Within DFT-r2SCAN, parawollastonite (calcium metasilicate) is found to have an atomic volume of 13.2 Å³ per atom. Experimentally, CaSiO3 (P21/c) has a volume of 13.25 Å³/atom (diffraction).
monoclinic Sc6Zr2O (C2/m) was studied in DFT-r2SCAN, where its atomic volume equals 21.3 Å³ per atom.
Within r²SCAN+rVV10, tetragonal PrNi2Sn2 (I4/mmm) is found to have an atomic volume of 20.1 Å³ per atom.
cubic BiRhSe (P213) was studied in r²SCAN+rVV10, where its atomic volume equals 21.0 Å³ per atom.